Simulation summary

* rhombohedral Sn3AsO4F3 in No. 146: DFT (PBEsol) frequency of the lowest Γ-point optical mode (negative values denote imaginary frequencies) 59.98 cm⁻¹, average electronic part of the relative permittivity 3.824, n∞ (orientational average) 1.956, birefringence (ne − no) 0.050
* orthorhombic RhAsO4 in No. 65: DFT-LDA density of electronic states g(E) within roughly 0.2 eV on either side of the Fermi level 0.186 states/eV per atom
* cubic TaNiSi in No. 216, under biaxial strain of -2% in the (001) plane: HISS (remark: without LO-TO splitting) highest optical phonon frequency at Γ 346 cm⁻¹
* scheelite-type CaMoO4 in I41/a, +1% biaxial strain in the (110) plane: HSE06 hybrid DFT calculated bandgap 5.05 eV [measured: unstrained CaMoO4 (I41/a): band gap = 4.76 eV (single crystal, optical absorption edge)]
* orthorhombic Ba2Au in No. 38: PET-OMat-S (machine-learned potential) heat of formation -0.48 eV atom⁻¹
* Sr2SeH2 in I4/mmm, +4.5% shear strain between [110] and [001]: DFT (PBEsol) (remark: without LO-TO splitting) highest optical phonon frequency at Γ 931 cm⁻¹
* monoclinic NaS in No. 12: B1WC calculated bandgap 2.50 eV
* monoclinic Cd4Se3O in No. 8: MACE-MPA-0 (machine-learned potential) average volume per atom 26.1 Å³/atom
* orthorhombic AgCuAl2 in No. 67, at the lattice parameters of IrCuAl2: r2SCAN+SOC calculated bandgap 0.00 eV
* zinc-blende BeO, under biaxial strain of +3% in the (001) plane: r2SCAN meta-GGA energy relative to the unstrained structure 13.04 meV/atom, average in-plane stress (tensile positive) 10.07 GPa
* Ti3Co2Ir3 in P-62m: HSE06 hybrid DFT second-order elastic constant C44 63.18 GPa, Poisson's ratio νH in the Hill approximation 0.353, longitudinal sound speed in the polycrystalline material 5.312 km/s, vt (polycrystal) 2.531 km/s, Debye characteristic temperature from elastic data 355.9 K
* Ba2ZrTiO6 in Fm-3m, -1.5% uniaxial strain along [111]: DFT (PBEsol) energy relative to the unstrained structure 2.459 meV/atom, applied uniaxial stress (σ > 0 for tension) -3.906 GPa
* tetragonal SrMgO2 in No. 141: DD-r2SCANH calculated smallest valence-to-conduction band gap at the same k-point 6.223 eV
* cubic MnFe2Si in No. 225, under biaxial strain of -1.6% in the (110) plane: DFT-LDA net spin moment 0.75 μB per atom [measured: unstrained MnFe2Si (Fm-3m): saturation moment per atom = 0.55 μB (polycrystal, 3 K, vibrating sample magnetometry)]
* antifluorite Ca2Si, +1.5% [001] uniaxial strain: M05 calculated bandgap 1.66 eV [measured: unstrained Ca2Si (Pnma): band gap = 0.9 eV (298 K)]
* trigonal Cd2SnS2Te in No. 156, at the lattice parameters of Cd2ZnS2Te: r2SCAN meta-GGA frequency of the lowest Γ-point optical mode (negative values denote imaginary frequencies) -45.08 cm⁻¹